Calculated properties

Compound & Symmetry & Case & measured & Functional & Computed bandgap energy [eV] \\
\hline
tetragonal Bi1 Cs1 Sr1 & P4/nmm, No. 129 & under 3 GPa pressure & - & HSEsol & 1.62 \\
tetragonal Ga4 Sc1 V2 & I4/mmm, No. 139 & - & - & HSEsol & 0.00 \\
monoclinic Rb4 Se1 Te3 & Pm, No. 6 & -3% (001) biaxial strain & - & M08-HX & 3.74 \\
rhombohedral Br1 H4 K5 & R$\bar{3}$m, No. 166 & - & - & DD-r2SCANH & 6.28 \\
Pb5SnS3Te3 & P3m1 & - & - & HSE06 & 0.72 \\
beta-SnSe & - & (001)-plane biaxial strain: +3%, cell clamped out of plane & unstrained SnSe (orthorhombic alpha-SnSe, Pnma): band gap 0.96 eV (single crystal, 300 K) & r²SCAN & 0.52 \\
tetragonal Co2 Fe1 Ga2 Ir2 Zn1 & P4mm, No. 99 & - & - & HSE06 & 0.00 \\
MgCdGe & F-43m & - & - & LDA & 0.00 \\
cubic As3 Nb12 P1 & Fm$\bar{3}$, No. 202 & - & - & PBEsol & 0.00 \\
orthorhombic Be1 Se1 Te1 Zn1 & Pmm2, No. 25 & -3% (010) biaxial strain & - & evGW@r2SCAN & 2.43 \\
tetragonal C2 Pt1 U2 & I4/mmm, No. 139 & - & band gap 0 eV (a metal, no gap) & HISS & 0.00 \\
monoclinic Al1 As2 Bi5 In6 & Cm, No. 8 & with the lattice vectors of In$_{6}$AlAs$_{2}$Sb$_{5}$ & - & HSE06 & 0.00 \\